Simulation summary

MnFeNi2 (Pmmm), +2% biaxial strain in the (001) plane
functional: DFT (PBEsol)
calculated band gap: 0.00 eV

orthorhombic magnesium zinc oxide (MgZnO2) (Pmn2_1, no. 31)
functional: DFT (PBE)
calculated band gap: 1.69 eV
experiment: Mg0.5Zn0.5O (alloy): band gap 4.5 eV (film, metastable solid solution)

rhombohedral titanium gallium oxide (TiGa3O6) (R3, no. 146)
functional: r2SCAN meta-GGA
calculated band gap: 0.00 eV

tetragonal MgSnSeTe (P4/mmm, no. 123), -0.75% uniaxial strain along [110]
functional: DFT-LDA
calculated band gap: 0.00 eV

ScInN2 (Pmm2), -1.5% biaxial strain in the (001) plane
functional: SCAN
calculated band gap: 1.69 eV

gallium nitride (GaN), isolated sheet
functional: PBE0@PBE
calculated band gap: 4.14 eV

orthorhombic manganese telluride (MnTe) (Cmc2_1, no. 36)
functional: HSEsol
remark: doubtful: the step to a band edge, which was taken from another method's bands, may not hold here
calculated band gap: 2.92 eV
experiment: MnTe (NiAs type, P63/mmc): band gap 1.3 eV (bulk crystal)

beta-Ge3N4 (P6_3/m, no. 176), started as P63
functional: HSEsol
calculated band gap: 3.67 eV

tungsten molybdenum sulfide (WMoS4), isolated sheet
functional: HSE06 hybrid DFT
calculated band gap: 2.23 eV

RbNiCl3 (P63/mmc), +2% uniaxial strain along [0001]
functional: r2SCAN meta-GGA
calculated band gap: 2.18 eV

monoclinic sodium silver fluoride (Na5AgF6) (P2/m, no. 10)
functional: PBE+D3
calculated band gap: 2.45 eV

rhombohedral lanthanum yttrium oxide (LaY3O6) (R-3, no. 148), R3 order with 12% unlike pairs
functional: DFT (PBE)
calculated band gap: 4.22 eV

TaIrO4 (Cmmm)
functional: DFT (PBE)
calculated band gap: 0.00 eV

monoclinic zirconium titanium tin sulfide (ZrTiSn2S8) (C2/m, no. 12), -1.2% biaxial strain in the (001) plane
functional: GW (G0W0 from PBE)
calculated band gap: 0.84 eV

L12 Fe3Pd (Pm-3m), spins ferromagnetic
functional: SCAN
calculated band gap: 0.00 eV

wurtzite GaP (P63mc), +3% biaxial strain in the (11-20) plane
functional: GW (G0W0 from PBE)
calculated band gap: 1.76 eV
experiment: GaP (P63mc): band gap 2.19 eV (nanostructure, film, 10 K, photoluminescence excitation)